DFT results

compound; space group; case; theory; remark; result; measured
Ta8Nb5; No. 2; neutral Nb-on-Ta antisite defect (site 4 of 4), supercell of 26 atoms; AM05; -; density of states within about 0.4 eV of the Fermi level 1.317 states/eV per atom; -
Ruddlesden-Popper Sr2TiO4; I4/mmm; Na substituting for Sr, 1 in 10; TASK; -; "calculated widest gap near the Fermi level 2.838 eV; calculated gap between filled and empty levels 0.000 eV"; undoped Sr2TiO4 (Ruddlesden-Popper n=1 layered perovskite, tetragonal, I4/mmm): band gap 3.33 eV (powder, UV-Vis diffuse reflectance)
MgMnPd6; No. 107; neutral Mn-on-Mg antisite defect, supercell of 32 atoms; DFT (r2SCAN); -; "density of states within about 0.4 eV of the Fermi level 0.706 states/eV per atom; spin polarisation near the Fermi level -10.75 %; net spin moment of the cell 26.14 μB; largest spin moment on one atom 4.312 μB"; -
rubidium cobalt trichloride; No. 194; -; PBEsol+DMFT; -; "largest lasting moment of a d shell in the paramagnet 2.850 μB; largest instantaneous moment of a d shell 2.877 μB"; -
SrNbO3; No. 62; (100) face, 11.3-Å-thick slab; hybrid DFT (HSE06); doubtful: it includes the strain energy of another functional's geometry; surface energy 1.31 J/m²; -
ZrSnTe4; No. 74; (110) face, 14.0-Å-thick slab; DFT (r2SCAN); -; surface energy 0.20 J/m²; -
Zr4Cu4Si3GeAs4; No. 121; -; DFT-PBEsol; -; energy of mixing from ZrCuGeAs and ZrCuSiAs in the P4/nmm structure 1.672 meV/atom; -
Ir5Rh4Co; No. 123; -; vdW-DF-cx; -; "density of states within about 0.4 eV of the Fermi level 1.236 states/eV per atom; spin polarisation near the Fermi level -2.46 %; largest spin moment on one atom 1.171 μB"; -
La2Rh4ZnGe3; P-4m2; neutral Rh-on-Ge antisite (4-fold site), 30-atom cell; DFT (r2SCAN); -; density of states within about 0.4 eV of the Fermi level 0.545 states/eV per atom; -
ordered Ga0.6Al0.4P; No. 44; (100) face, 3.9-Å-thick slab; DFT (LDA); doubtful: it includes the strain energy of another functional's geometry; surface energy 0.84 J/m²; -
ordered CdS0.6Te0.4; No. 44; -; DFT (LDA); doubtful: the gap is so narrow that the bands may be crossed or inverted; calculated smallest direct gap 0.031 eV; -
TiNi4; No. 87; (110) face, 4.0-Å-thick slab; MS1; -; work function 4.47 eV; -
CoRuNi2Si2; No. 31; -; DFT-PBEsol; -; "density of states within about 0.4 eV of the Fermi level 0.796 states/eV per atom; spin polarisation near the Fermi level -12.50 %; shear modulus (Hill average) 81.39 GPa; Young's modulus (Hill average) 218.1 GPa; highest zone-centre vibration of the computed cell 420.8 cm⁻¹; largest spin moment on one atom 0.487 μB"; -
Ru4IrRhCo8; No. 6; -; SevenNet-0 (machine-learned potential); -; volume 12.5 Å³ per atom; -
Ti3MoC3; No. 63; (001) face, 10.7-Å-thick slab; DFT-PBEsol; -; work function 4.23 eV; -
AuCuSn3; No. 2; -; DFT (r2SCAN); -; density of states within about 0.4 eV of the Fermi level 0.408 states/eV per atom; -